Computed values

Q: What does PBEsol give for Ti$_{4}$CN$_{3}$ [Pmmm, no. 47] (on the lattice of Zr4CN3)?
A: The density of states N(E) averaged over approximately E$_{F}$ ± 0.2 eV is 0.536 states/eV per atom.

Task: estimate the r2SCAN+SOC result for MoAl [Cmcm, no. 63].
Answer: density of states N(E) averaged over approximately E$_{F}$ ± 0.2 eV 0.673 states/eV per atom and ⟨v$_{F}$⟩ 3.744 10⁵ m/s

Task: estimate the HSE06 result for In$_{3}$PAs$_{2}$ [I4/mmm, no. 139].
Answer: density of states N(E) averaged over approximately E$_{F}$ ± 0.2 eV 0.425 states/eV per atom

Task: estimate the r2SCAN result for TiAu$_{2}$Al [Fm$\bar{3}$m, no. 225] (remark: doubtful: the average over energy may be far from the value at the Fermi level itself, and can even change the other way).
Answer: density of states N(E) averaged over approximately E$_{F}$ ± 0.2 eV 0.481 states/eV per atom

Q: What does r2SCAN give for ZrMoNiSi$_{3}$ [Amm2, no. 38] (on the lattice of ZrHfNiSi3)?
A: The density of states N(E) averaged over approximately E$_{F}$ ± 0.2 eV is 0.497 states/eV per atom.

Task: estimate the r2SCAN+D3(BJ) result for MgLaAg$_{2}$Hg$_{2}$ [P$\bar{3}$m1, no. 164].
Answer: density of states N(E) averaged over approximately E$_{F}$ ± 0.2 eV 0.610 states/eV per atom

Task: estimate the PBEsol result for Rh$_{2}$LiSi$_{2}$ [P4/mbm, no. 127].
Answer: density of states N(E) averaged over approximately E$_{F}$ ± 0.2 eV 0.232 states/eV per atom

Q: What does vdW-DF3-opt1 give for AuCuCoSn [P3m1] (at 15 GPa)?
A: The density of states N(E) averaged over approximately E$_{F}$ ± 0.2 eV is 0.580 states/eV per atom and the ⟨v$_{F}$⟩ is 3.815 10⁵ m/s.

Q: What does PBEsol give for BeCu2 [I4/mmm]?
A: The density of states N(E) averaged over approximately E$_{F}$ ± 0.2 eV is 0.258 states/eV per atom, the Hill shear modulus is 71.22 GPa, the Hill Young's modulus E$_{H}$ is 186.2 GPa, the elastic constant C$_{11}$ is 203.5 GPa, the elastic constant C$_{12}$ is 134.0 GPa and the elastic constant C$_{13}$ is 141.6 GPa.

Task: estimate the r2SCAN+rVV10 result for Ta2Si [I4/mcm] (+3% biaxial strain in the (001) plane, other dimensions held).
Answer: density of states N(E) averaged over approximately E$_{F}$ ± 0.2 eV 0.499 states/eV per atom

Q: What does HSE06 give for V6AlZn [Amm2] (on the lattice of V6AlSn)?
A: The density of states N(E) averaged over approximately E$_{F}$ ± 0.2 eV is 0.657 states/eV per atom.

Q: What does MGGAC give for CaLaCu$_{2}$As$_{2}$ [P$\bar{3}$m1, no. 164] (remark: doubtful: the average over energy may be far from the value at the Fermi level itself, and can even change the other way)?
A: The density of states N(E) averaged over approximately E$_{F}$ ± 0.2 eV is 0.308 states/eV per atom.

Task: estimate the LDA result for SrNiP [P$\bar{6}$m2, no. 187] (on the lattice of SrPtP).
Answer: density of states N(E) averaged over approximately E$_{F}$ ± 0.2 eV 0.774 states/eV per atom and ⟨v$_{F}$⟩ 3.683 10⁵ m/s

Q: What does r2SCAN give for ZnGe [Cm, no. 8]?
A: The density of states N(E) averaged over approximately E$_{F}$ ± 0.2 eV is 0.444 states/eV per atom.

Q: What does r2SCAN give for LuZr$_{3}$ [P$\bar{6}$m2, no. 187]?
A: The density of states N(E) averaged over approximately E$_{F}$ ± 0.2 eV is 0.985 states/eV per atom, the ⟨v$_{F}$⟩ is 2.540 10⁵ m/s, the intraband plasma frequency ω$_{p}$ (isotropic average) is 2.902 eV, the in-plane Drude plasma frequency is 3.265 eV, the mean ρ$_{0}$ × λ over crystal directions is 21.20 10⁻¹⁶ Ω m² and the (ρλ)_ab is 17.47 10⁻¹⁶ Ω m².

Task: estimate the r2SCAN+rVV10 result for NbWS$_{3}$Se [P3m1, no. 156].
Answer: density of states N(E) averaged over approximately E$_{F}$ ± 0.2 eV 0.446 states/eV per atom

Q: What does r2SCAN give for HfTiMoNi [P4mm] (on the lattice of HfTiMoPd)?
A: The density of states N(E) averaged over approximately E$_{F}$ ± 0.2 eV is 0.835 states/eV per atom, the ⟨v$_{F}$⟩ is 3.430 10⁵ m/s, the intraband plasma frequency ω$_{p}$ (isotropic average) is 4.444 eV, the in-plane Drude plasma frequency is 4.712 eV, the ħω_p,c is 3.852 eV and the mean ρ$_{0}$ × λ over crystal directions is 10.51 10⁻¹⁶ Ω m².

Task: estimate the PBEsol result for TiCoAgCu [P4mm, no. 99] (at 8 GPa).
Answer: density of states N(E) averaged over approximately E$_{F}$ ± 0.2 eV 0.880 states/eV per atom, ⟨v$_{F}$⟩ 2.104 10⁵ m/s, intraband plasma frequency ω$_{p}$ (isotropic average) 3.683 eV, in-plane Drude plasma frequency 4.168 eV, ħω_p,c 2.438 eV and mean ρ$_{0}$ × λ over crystal directions 12.01 10⁻¹⁶ Ω m²

Task: estimate the PBEsol result for Ti$_{2}$PtLiIn$_{2}$ [P$\bar{6}$m2, no. 187] (on the lattice of Ti2PtPdIn2).
Answer: density of states N(E) averaged over approximately E$_{F}$ ± 0.2 eV 0.808 states/eV per atom, intraband plasma frequency ω$_{p}$ (isotropic average) 3.509 eV, in-plane Drude plasma frequency 1.986 eV, ħω_p,c 5.390 eV, mean ρ$_{0}$ × λ over crystal directions 12.84 10⁻¹⁶ Ω m² and (ρλ)_ab 35.42 10⁻¹⁶ Ω m²

Task: estimate the LDA result for Cu$_{3}$SbSe$_{4}$ [P$\bar{4}$3m, no. 215] (on the lattice of Cu3AsSe4).
Answer: density of states N(E) averaged over approximately E$_{F}$ ± 0.2 eV 0.289 states/eV per atom

Q: What does r2SCAN-L give for Nb2PdSi2 [Immm] (-1.5% uniaxial strain along [100])?
A: The density of states N(E) averaged over approximately E$_{F}$ ± 0.2 eV is 0.343 states/eV per atom, the elastic strain energy is 2.346 meV atom⁻¹ and the uniaxial stress σ (positive in tension) is -3.185 GPa.

Task: estimate the r2SCAN result for Hf$_{2}$MoSb [P4/mmm, no. 123].
Answer: density of states N(E) averaged over approximately E$_{F}$ ± 0.2 eV 0.642 states/eV per atom, ⟨v$_{F}$⟩ 4.335 10⁵ m/s, intraband plasma frequency ω$_{p}$ (isotropic average) 4.589 eV, in-plane Drude plasma frequency 4.032 eV, ħω_p,c 5.536 eV and mean ρ$_{0}$ × λ over crystal directions 12.16 10⁻¹⁶ Ω m²

Task: estimate the HSE06 result for TaSi$_{2}$ [Cmcm, no. 63].
Answer: density of states N(E) averaged over approximately E$_{F}$ ± 0.2 eV 0.319 states/eV per atom

Q: What does AM05 give for RhNiAs [F$\bar{4}$3m, no. 216]?
A: The density of states N(E) averaged over approximately E$_{F}$ ± 0.2 eV is 0.600 states/eV per atom and the ⟨v$_{F}$⟩ is 4.210 10⁵ m/s.

Task: estimate the MN15-L result for CaPtAgGe$_{2}$ [I$\bar{4}$m2, no. 119].
Answer: density of states N(E) averaged over approximately E$_{F}$ ± 0.2 eV 0.435 states/eV per atom

Q: What does OFR2 give for TaNb$_{3}$SbN$_{3}$ [Cm, no. 8]?
A: The density of states N(E) averaged over approximately E$_{F}$ ± 0.2 eV is 0.273 states/eV per atom.

Q: What does PBEsol give for Ba2HfTiRh2As4 [C222] (on the lattice of Ba2HfTiRh2P4)?
A: The density of states N(E) averaged over approximately E$_{F}$ ± 0.2 eV is 0.419 states/eV per atom.

Task: estimate the BEEF-vdW result for L12 Fe$_{3}$Ge (-3% uniaxial strain along [111], other dimensions held).
Answer: density of states N(E) averaged over approximately E$_{F}$ ± 0.2 eV 0.762 states/eV per atom, ⟨v$_{F}$⟩ 2.546 10⁵ m/s, spin polarisation in the vicinity of the Fermi level -50.99 %, largest single-site spin moment (m$_{max}$) 2.188 μB and uniaxial stress σ (positive in tension) -10.19 GPa
When unstrained Fe3Ge (Pm-3m) is measured, the ordered moment is 2.2 μB (for Fe, by magnetisation measurements).

Task: estimate the MS-B86bl result for V$_{2}$CGe MAX phase (at 6 GPa).
Answer: density of states N(E) averaged over approximately E$_{F}$ ± 0.2 eV 0.559 states/eV per atom

Task: estimate the mBEEF result for rutile-type IrO$_{2}$ (-2% uniaxial strain along [110]).
Answer: density of states N(E) averaged over approximately E$_{F}$ ± 0.2 eV 0.468 states/eV per atom, elastic strain energy 6.946 meV atom⁻¹ and uniaxial stress σ (positive in tension) -10.17 GPa

Task: estimate the HSE03 result for MgSc2In [Fm-3m].
Answer: density of states N(E) averaged over approximately E$_{F}$ ± 0.2 eV 0.627 states/eV per atom and ⟨v$_{F}$⟩ 3.524 10⁵ m/s

Task: estimate the r2SCAN result for ZrIrCoAl [F$\bar{4}$3m, no. 216] (+2.4% biaxial strain in the (001) plane).
Answer: density of states N(E) averaged over approximately E$_{F}$ ± 0.2 eV 0.267 states/eV per atom, ⟨v$_{F}$⟩ 4.738 10⁵ m/s, spin polarisation in the vicinity of the Fermi level 99.49 %, largest single-site spin moment (m$_{max}$) 1.350 μB, elastic strain energy 14.39 meV atom⁻¹ and ⟨σ$_{∥}$⟩ (tension positive) 6.224 GPa